Pb2Nb2O3(SeO3)4 (C2/c)
functional: r²SCAN+D4
volume: 15.5 A^3/atom
expt.: volume = 15.45 Å³/atom (293 K, diffraction)

3C-silicon carbide
functional: vdW-DF3-opt2
volume: 10.4 A^3/atom
expt.: volume = 10.35 Å³/atom (diffraction)

rock-salt SmS (Fm-3m), 4f electrons in the valence
functional: r²SCAN0
volume: 27.0 A^3/atom
expt.: volume = 23.15 Å³/atom (diffraction)

YbKSiS4 (P2_1, monoclinic)
functional: DFT-r2SCAN
volume: 24.8 A^3/atom
expt.: volume = 24.10 Å³/atom (298 K, diffraction)

LiGaSe2 (LGSe) (Pna2_1, orthorhombic)
functional: AM05
volume: 23.5 A^3/atom
expt.: volume = 22.98 Å³/atom (diffraction)

europium iron garnet (Eu3Fe5O12)
functional: revPBE
volume: 12.7 A^3/atom
expt.: volume = 12.20 Å³/atom (diffraction)

TbScO3 (Pnma)
functional: DFT-r2SCAN
volume: 12.3 A^3/atom
expt.: volume = 12.39 Å³/atom (diffraction)

Mn3Sm2Sb4S12 (C2/m, monoclinic)
functional: AM05
volume: 21.0 A^3/atom
expt.: volume = 22.05 Å³/atom (293 K, diffraction)

zincblende beryllium selenide
functional: B3LYP
volume: 17.6 A^3/atom

hexagonal sodium antimonide
functional: vdW-DF3-opt2
volume: 28.9 A^3/atom
expt.: volume = 29.48 Å³/atom (diffraction)

CdYb2S4 thiospinel
functional: DFT-PBE
volume: 25.1 A^3/atom
expt.: volume = 24.24 Å³/atom (diffraction)

CaTa2O6 (Pnma)
functional: DFT-HSE06
volume: 12.4 A^3/atom
expt.: volume = 12.41 Å³/atom (diffraction)

A15 IrV3
functional: r²SCAN-L
volume: 13.6 A^3/atom
expt.: volume = 13.70 Å³/atom (diffraction)

α-potassium lutetium tungstate
functional: DFT (LDA)
volume: 12.3 A^3/atom
expt.: volume = 12.85 Å³/atom (293 K, diffraction)

vysotskite (palladium sulfide)
functional: BLYP
volume: 18.9 A^3/atom
expt.: volume = 17.08 Å³/atom (diffraction)

Cr2K3P3S12 (P2_1/c, monoclinic)
functional: RPBE
remark: it relaxed far from the starting structure
volume: 31.9 A^3/atom
expt.: volume = 26.15 Å³/atom (diffraction)

delta-CsPbI3 (Pnma)
functional: PBE0
volume: 47.3 A^3/atom
expt.: volume = 47.46 Å³/atom (295 K, diffraction)

GdPdBi (F-43m)
functional: rev-vdW-DF2
volume: 25.4 A^3/atom

orthorhombic platinum silicide
functional: BLYP
volume: 16.5 A^3/atom
expt.: volume = 14.95 Å³/atom (diffraction)

Mo3Sb7 (Im-3m)
functional: revPBE+D3
volume: 21.2 A^3/atom

Al2Li3 (R-3m, rhombohedral)
functional: DFT-HSE06
volume: 16.0 A^3/atom

CuSCN (Pbca)
functional: BLYP
volume: 18.1 A^3/atom
expt.: volume = 16.53 Å³/atom (diffraction)

B20 RuGe (P2_13, cubic)
functional: r²SCAN+D4
volume: 14.2 A^3/atom

Li2O (Fm-3m)
functional: AM05
volume: 8.1 A^3/atom
expt.: volume = 8.23 Å³/atom (diffraction)